Calculated properties

V₂O in P3̄m1 by DFT (r2SCAN) → ΔHf -1.36 eV/atom [measured: V2O (phase not stated): formation enthalpy = -456 kJ/mol]
NaAgO₂ in C2/c by HSEsol+SOC (remark: without LO-TO splitting) → highest-frequency Γ mode without LO–TO splitting 629 cm^-1
Ta2PdAuAl2 in C2/m by DFT (r2SCAN) → ρ_calc 12.57 g/cm3, ⟨dNN⟩ 2.673 angstrom, cell parameter a 8.719 angstrom, b lattice parameter 5.164 angstrom, cell parameter along the c axis 5.166 angstrom, angle between the a and c axes of the conventional cell 125.2 deg
Ba₃SSe₂ in P3̄m1 by DFT (r2SCAN) → frequency of the lowest Γ-point optical mode (negative values denote imaginary frequencies) 60.84 cm^-1, lattice thermal conductivity at room temperature, averaged over x, y and z 4.758 W m⁻¹ K⁻¹, κ_lat ⊥ c at room temperature 4.707 W m⁻¹ K⁻¹, c-axis κ_lat at room temperature 4.861 W m⁻¹ K⁻¹, orientation-averaged phonon thermal conductivity at room temperature for isotopically pure material 4.815 W m⁻¹ K⁻¹
CaPd2AsP3 in Imm2 by DFT (r2SCAN) → cell parameter a 5.456 angstrom, b lattice parameter 7.065 angstrom, cell parameter along the c axis 7.201 angstrom, ρ_calc 5.035 g/cm3, ⟨dNN⟩ 2.377 angstrom, minimum first-shell distance around Pd 2.368 angstrom
Co₂FeZn in P4/mmm by r2SCAN+rVV10 → magnetic moment 1.53 μ_B/atom
LaPdGe₂Si in I4mm, +1% biaxial strain in the (100) plane by MACE-MPA-0 (machine-learned potential) → frequency of the lowest Γ-point optical mode (negative values denote imaginary frequencies) 84.66 cm^-1
FeCo in Amm2 by hybrid DFT (HSE06) (remark: doubtful: it relaxed to a cell whose proportions differ from the given one's by over 8%) → volume per atom 12.4 Å^3/atom [measured: FeCo (Pm-3m): volume = 11.66 Å³/atom (diffraction)]
PbSi₇ in R3 by DFT (LDA) → volume per atom 19.3 Å^3/atom
RbVBr6 in C2/m by hybrid DFT (HSE06) (remark: without LO-TO splitting) → highest-frequency Γ mode without LO–TO splitting 256 cm^-1
BaSr₂Mg in Fm3̄m by PET-OMat-S (machine-learned potential) (remark: without LO-TO splitting) → highest-frequency Γ mode without LO–TO splitting 121 cm^-1
Y2LuAuZn2 in P-3m1 by PET-OMat-S (machine-learned potential) (remark: without LO-TO splitting) → highest-frequency Γ mode without LO–TO splitting 167 cm^-1